Crystal	Space group	System	measured	Functional	Remark	Mean atomic volume [Å3/atom]
orthorhombic GaAlNSb	Pmn21, orthorhombic	-	-	r²SCAN	doubtful: it relaxed to a cell whose proportions differ from the given one's by over 8%	19.4
HfMoSi2C4	P3m1	-2% biaxial strain in the (0001) plane	-	GGA-PBEsol	-	11.9
Zn4Se2STe	Pm	-	-	r²SCAN	-	23.3
GaAl2N3	P3m1	at 1.5 GPa	-	GGA-PBEsol	-	10.7
SrMg2Bi2	I4/mmm	+2% biaxial strain in the (001) plane	-	PBEsol+D3	-	30.7
monoclinic ordered Zn0.25Cd0.5Hg0.25Se	Cm, monoclinic	-	-	r²SCAN	-	27.4
monoclinic ordered In0.5Al0.25Ga0.25Te0.25Se0.75	Cm, monoclinic	-	-	DFT-LDA	-	26.0
orthorhombic LaGaO3	Pnma	-	volume 11.78 Å³/atom (diffraction)	GGA-PBEsol	-	11.7